the (111) antifluorite magnesium stannide surface (Fm-3m) (7.9 Å film) was studied in revPBE (remark: doubtful: it includes the strain energy of another functional's geometry), where its surface energy equals 0.42 J m⁻².
Within MACE-MPA-0 (machine-learned potential), the (110) surface of ThCoGa4 (Cmcm) (4.0 Å film) is found to have a surface energy of 1.12 J m⁻².
When NiTiO3 (R-3) is measured, the ordered moment is 2.25 μB (ilmenite, for Ni). ilmenite nickel titanate was studied in HSE03 (remark: not the ground state), where its max. atomic spin moment ms equals 1.699 Bohr magnetons.
Within LDA, the (100) BaCoNiAs2 surface (I-4m2) (4.0 Å film) is found to have a DOS within ~0.2 eV of EF of 0.844 states/eV per atom, a spin polarization near the Fermi level of -29.38 % and a max. atomic spin moment ms of 0.443 Bohr magnetons.
Within optB86b-vdW, Lu2Pd2In (P4/mbm) (remark: doubtful) is found to have a DOS within ~0.2 eV of EF of 0.565 states/eV per atom.
Within r2SCAN, the (11-20) Cd2AsCl surface (P3m1) (4.5 Å film) is found to have an electron affinity (EA) of 3.63 eV.
the (100) barium carbonate surface (C2/m) (13.5 Å film) was studied in PBE, where its electron affinity (EA) equals 1.37 eV.
Measurements on Sb2SeTe2 (alloy, R-3m) find a band gap of 0.24 eV (300 K, infrared transmission). Within HSE06@PBE, Sb2SeTe2 (R3m) is found to have a calculated lowest direct bandgap of 0.242 eV.
Within BLYP, the (11-20) GeBiTe2 surface (R-3m) (6.2 Å film) is found to have a work function Φ of 4.16 eV.
Within PBE, a neutral Ir-site vacancy in IrCoCu2Al4 (Cmm2) (32-atom cell) (remark: doubtful: the average over energy may be far from the value at the Fermi level itself, and can even change the other way) is found to have a DOS within ~0.4 eV of EF of 0.201 states/eV per atom.
Lu2TaNbO8 (P2) was studied in SevenNet-0 (machine-learned potential) (remark: doubtful: it relaxed to a cell whose proportions differ from the given one's by over 8%), where its Voigt–Reuss–Hill shear modulus equals 50.60 GPa, its E_VRH equals 132.4 GPa, its Hill-averaged Poisson ratio equals 0.309, its polycrystalline longitudinal elastic wave velocity vl equals 4.713 km s⁻¹, its polycrystalline transverse sound velocity equals 2.479 km s⁻¹ and its Debye temperature from elastic constants equals 354.3 K.
Within LDA (VWN), a nanosheet of SnBiSbTe4 (R3m) (2 layers) is found to have a calculated lowest direct bandgap of 0.413 eV.
ordered Cd0.5Zn0.5Te (P-4m2) (under -2% of biaxial strain in the (001) plane) was studied in PBE+D3, where its calculated largest gap near EF equals 0.761 eV and its calculated E_LUMO − E_HOMO equals 0.761 eV.
IrNiAs (P4/nmm) was studied in PBEsol, where its cell length a equals 3.603 Å and its length of lattice vector c equals 6.075 Å.
Within LDA, HfZr2N3 (P-3m1) (remark: doubtful: it includes the strain energy of another functional's geometry) is found to have an E_form of -2.18 eV atom⁻¹.
Within PBE, the (100) cobalt aluminide surface (Pmmn) (5.4 Å film) is found to have a DOS within ~0.2 eV of EF of 0.666 states/eV per atom, a spin polarization near the Fermi level of -41.53 % and a max. atomic spin moment ms of 1.186 Bohr magnetons.
Within WC, ordered Si0.75Ge0.25 (P-4m2) is found to have a C44 of 70.78 GPa.
Within BLYP, a Co dopant on a Si site (next to 2 C) in CSi3 (P-4m2) (1 in 24) is found to have a DOS within ~0.4 eV of EF of 0.235 states/eV per atom.
Within PBEsol, TaMo3N4 (P-3m1) is found to have a C33 of 793.8 GPa, a C44 of 240.0 GPa, a Hill-averaged Poisson ratio of 0.244, a polycrystalline longitudinal elastic wave velocity vl of 7.912 km s⁻¹, a polycrystalline transverse sound velocity of 4.605 km s⁻¹ and a Debye temperature from elastic constants of 706.0 K.
Ba2TiRuO6 (P4/mmm) was studied in PBE (remark: doubtful), where its DOS within ~0.4 eV of EF equals 0.361 states/eV per atom and its max. atomic spin moment ms equals 0.472 Bohr magnetons.
A neutral H interstitial in double perovskite Ba2LiOsO6 (30-atom cell) was studied in LDA (remark: doubtful), where its DOS within ~0.4 eV of EF equals 0.435 states/eV per atom.
Within PBE+D3(BJ), TaWSe2Te2 (P3m1) (remark: doubtful: the average over energy may be far from the value at the Fermi level itself, and can even change the other way) is found to have a DOS within ~0.4 eV of EF of 0.438 states/eV per atom.
In experiments on CaSe (Fm-3m), the electron affinity is 2.32 eV (temperature dependence of conductivity and thermionic emission). the (001) rock-salt calcium selenide surface (Fm-3m) (8.9 Å film) was studied in PBE, where its electron affinity (EA) equals 2.51 eV.
Within PBEsol+D3, a nanosheet of magnesium indium selenide (R-3m) (1 layer) is found to have an electron affinity (EA) of 4.48 eV.
Within PBEsol, the (10-10) surface of Ru3Co2NiAl6 (P-3m1) (3.6 Å film) is found to have a DOS within ~0.2 eV of EF of 0.863 states/eV per atom, a spin polarization near the Fermi level of -50.41 % and a max. atomic spin moment ms of 1.278 Bohr magnetons.
A Te dopant on a S site in TaWSSe3 (P3m1) (1 in 4) was studied in rev-vdW-DF2, where its DOS within ~0.4 eV of EF equals 0.356 states/eV per atom.
The (001) surface of CsReN2F2 (C2/c) (9.2 Å film) was studied in PBEsol, where its calculated lowest direct bandgap equals 1.629 eV.
Sc2Ge2S5 (P-3m1) was studied in PET-MAD-S 1.6 (machine-learned potential) (remark: doubtful: it includes the strain energy of another functional's geometry), where its E_form equals -1.27 eV atom⁻¹.
the (100) Zn3O2S surface (Imm2) (3.5 Å film) was studied in MACE-MPA-0 (machine-learned potential), where its surface energy equals 0.42 J m⁻².
the (101) Cu2GeSe4 surface (I-42m) (4.8 Å film) was studied in LDA, where its DOS within ~0.2 eV of EF equals 0.892 states/eV per atom.
Within revPBE, Zr substituting for Sc in ScHf3 (P63/mmc) (1 in 6) is found to have a DOS within ~0.4 eV of EF of 0.894 states/eV per atom.
A nanosheet of CuSnO2 (P4mm) (1 layer) was studied in PBEsol+D3(BJ) (remark: doubtful), where its DOS within ~0.2 eV of EF equals 0.252 states/eV per atom.